{"formula": "CdHg2Zn5Te8", "sg": "Pm", "xc": "Stillinger-Weber (force field)", "bulk modulus [GPa]": 50}
{"formula": "rhombohedral GaLaO₃", "case": "+1.5% biaxial strain in the (0001) plane", "xc": "GGA-PBEsol", "lattice constant a [Å]": 5.609, "lattice constant c [Å]": 13.14, "density [g/cm³]": 7.140, "mean distance to the nearest neighbour [Å]": 2.078, "shortest distance from La to its first shell of neighbours [Å]": 2.413, "longest distance from La to its first shell of neighbours [Å]": 2.413, "experiment": "unstrained GaLaO3 (R-3c): a = 5.543, c = 13.433 Å (diffraction); unstrained GaLaO3 (perovskite, Pnma): density = 7.208 g/cm³ (from unit-cell volume)"}